Calculated properties

PET-OMat-S (machine-learned potential) run on PdCo2 (Immm, No. 71), (001) facet, 11.9 Å film finished: surface energy σ = 2.51 J m-2
DFT (PBEsol) run on ordered Mg0.75Zn0.25S (R-3m, No. 166), (11-20) facet, 9.1 Å film finished: surface energy σ = 0.94 J m-2
DFT (r2SCAN) run on anticotunnite Na2S (remark: doubtful: it includes the strain energy of another functional's geometry) finished: formation energy from the elements = -1.25 eV atom⁻¹ [measured: Na2S (Fm-3m): formation enthalpy -365 kJ/mol (298 K, thermochemical tables)]
DFT (PBE) run on RuCu2Sc3 (P-3m1, No. 164) finished: density of states within about 0.4 eV of the Fermi energy = 0.709 states/eV per atom, VRH shear modulus G = 43.89 GPa, Hill-averaged Young's modulus = 115.5 GPa, highest Γ-point phonon frequency of the simulation cell = 230.1 cm-1, direction-averaged Drude plasma frequency = 4.796 eV, in-plane Drude plasma frequency = 4.704 eV
SevenNet-0 (machine-learned potential) run on CdZnMg4O6 (C2/m, No. 12) finished: formation energy from the elements = -2.18 eV atom⁻¹
DFT (PBE) run on CaCo2As2 (I4/mmm), (101) surface, 11.2 Å film finished: net magnetic moment μ = 0.08 μ_B/atom
DFT (PBE) run on Zn3P2S8 (P-4n2, No. 118) finished: computed largest energy gap near the Fermi level = 2.342 eV, computed gap between the highest occupied and lowest unoccupied levels = 2.342 eV [measured: band gap 3.12 eV (optical)]
PET-OMat-S (machine-learned potential) run on SnCu2Ag (Ama2, No. 40) finished: atomic volume = 16.3 Å^3/atom
rev-vdW-DF2 run on HfO2 (P4_2/nmc, No. 137), (100) facet, 3.6 Å film finished: IP = 6.42 eV
HSE06@PBE run on γ-InSe (R3m, No. 160), 2D sheet, 1 layer finished: computed E_g^dir = 2.375 eV [measured: bulk InSe (rhombohedral, R3m): smallest direct gap 1.35 eV]
DFT (r2SCAN) run on IrZr2 (I4/mcm, No. 140), (101) facet, 10.6 Å film finished: density of states within about 0.2 eV of the Fermi energy = 1.067 states/eV per atom
DFT (PBEsol) run on Mg3CdHg5Zn3S12 (P31m) finished: electron effective mass = 0.11 mₑ
r²SCAN0 run on AlAgRbKF6 (F-43m, No. 216) finished: computed largest energy gap near the Fermi level = 6.377 eV, computed gap between the highest occupied and lowest unoccupied levels = 6.377 eV
hybrid DFT (HSE06) run on 4H-SnSe2, 2D sheet, 2 layers finished: computed VBM–CBM gap = 1.23 eV [measured: bulk SnSe2 (1T layered hexagonal (trigonal), P-3m1): band gap 1.0 eV (optical absorption)]
DFT (PBE) run on enargite-type Cu3PS4, neutral sulfur-on-copper antisite (site 2 of 2), 32-atom cell, from the pure elements finished: ΔE_f = 2.23 eV
PW91 run on rocksalt HfC finished: density of states within about 0.4 eV of the Fermi energy = 0.142 states/eV per atom
DFT (PBE) run on PtRu5 (P-6m2, No. 187), neutral missing ruthenium atom (site 2 of 3), under +1.5% of biaxial strain in the (0001) plane, 24-atom cell, Ru-rich finished: ΔE_f = 3.04 eV
DFT (PBEsol) run on ZrNb (P21/m), (001) surface, 17.0 Å film finished: WF = 3.44 eV
DFT (PBE) run on Al6CoIr5 (Cmmm, No. 65), (010) facet, 19.1 Å film finished: WF = 4.97 eV
DFT (PBEsol) run on Cd3ZnSe2S2 (Pm, No. 6) finished: atomic volume = 24.9 Å^3/atom
DFT (PBEsol) run on TaNb3Se8 (P2/m), Sb substituting for Nb (site 1 of 2), 1 in 6 finished: density of states within about 0.4 eV of the Fermi energy = 0.537 states/eV per atom
DFT (r2SCAN) run on VTaO4 (Cmmm), (100) surface, 13.2 Å film finished: net magnetic moment μ = 0.33 μ_B/atom
PET-OMat-S (machine-learned potential) run on Ga2InAlS6 (R3, No. 146) finished: VRH shear modulus G = 25.35 GPa, Hill-averaged Young's modulus = 68.75 GPa, highest Γ-point phonon frequency of the simulation cell = 354.5 cm-1, InGaS3–AlGaS3 mixing energy (R3c endmembers as reference) = 2.320 meV atom⁻¹, Hill-averaged Poisson ratio = 0.356, polycrystalline longitudinal sound velocity = 5.296 km s⁻¹
DFT (PBE) run on SnFeMn2 (Ama2, No. 40), (100) facet, 8.6 Å film (remark: doubtful) finished: surface energy σ = 1.45 J m-2
LDA (VWN) run on BiSbTe3 (R-3m) finished: computed gap between the highest occupied and lowest unoccupied levels = 0.035 eV
DFT (r2SCAN) run on Al2Ga3InN6 (P3m1, No. 156), neutral missing gallium atom (site 2 of 3), 36-atom cell, from the pure elements (remark: doubtful: it includes the strain energy of another functional's geometry) finished: ΔE_f = 7.15 eV
DFT (PBE) run on SnHfS4 (Imma, No. 74), (110) facet, 7.7 Å film finished: computed E_g^dir = 0.955 eV
PW91 run on NbTaTi2Si2Ge2 (Pmm2, No. 25) finished: density of states within about 0.4 eV of the Fermi energy = 0.507 states/eV per atom
DFT (PBE) run on monoclinic CoGe (C2/m), (100) surface, 5.8 Å film finished: surface energy σ = 1.68 J m-2
DFT-LDA run on zincblende CdO, (110) facet, 10.7 Å film (remark: doubtful: it includes the strain energy of another functional's geometry) finished: surface energy σ = 0.92 J m-2 [measured: CdO (Fm-3m): mean surface energy 0.5 J/m² (rough surface enthalpy from heat of dissolution of powder, heat of solution calorimetry)]
SCAN run on Zn3Si2GeN6 (P31m), Ga substituting for Si, 1 in 6 (remark: doubtful: the moment doesn't fit the electron count, so bands are partly filled on this k-mesh) finished: total spin moment m_s of the cell = 0.702 Bohr magnetons, largest on-site spin moment = 0.125 Bohr magnetons
PBE+D3(BJ) run on t-Te, arsenic at a substitutional site, 1 in 27 (remark: doubtful) finished: substitution energy E_sub = 0.11 eV